r²SCAN+rVV10 gives Ba2SiTe2Se2 [P2_1/m] a volume of 33.2 Å³/atom.
r2SCAN meta-GGA predicts that PdRaO2 [Cmcm] has a volume of 18.6 Å³/atom.
r²SCAN+U gives K2SrU2O7 [I4/mmm] a volume of 17.3 Å³/atom.
r2SCAN meta-GGA predicts that PdFeLaSi2 [I-4m2] has a volume of 17.8 Å³/atom.
r2SCAN meta-GGA gives Mo4W3Ta [Pmmm] a volume of 16.0 Å³/atom.
Experimentally, Ce5C2Cl9 (P-1) has a volume of 23.93 Å³/atom (diffraction). r²SCAN+U gives Ce5C2Cl9 [P-1] a volume of 24.3 Å³/atom.
r²SCAN+rVV10 gives Ba3Tl4Sb4 [Immm] a volume of 34.7 Å³/atom.
r2SCAN meta-GGA predicts that V6CoIr [Pm-3] has a volume of 12.9 Å³/atom.
r²SCAN+rVV10 gives NbMnTe5 [P2_1/m] a volume of 27.9 Å³/atom.
r2SCAN meta-GGA gives ordered RhZn2Ge0.5Si0.5 [P-6m2] a volume of 14.8 Å³/atom.
r2SCAN meta-GGA gives MnSc3N4 [Cmmm] a volume of 10.9 Å³/atom.
r²SCAN+rVV10 predicts that Rb3GdBr6 [C2] has a volume of 43.1 Å³/atom.
r2SCAN meta-GGA predicts that In2Cu2PdNiHf2 [P-4m2] has a volume of 16.2 Å³/atom.
r2SCAN meta-GGA gives CoFeY [Imma] a volume of 16.1 Å³/atom.
r²SCAN+rVV10 predicts that PbCaBa2Se4 [P2/m] has a volume of 31.6 Å³/atom.
r²SCAN+rVV10 predicts that C9H12Cl2NO4P [P-1] has a volume of 10.3 Å³/atom.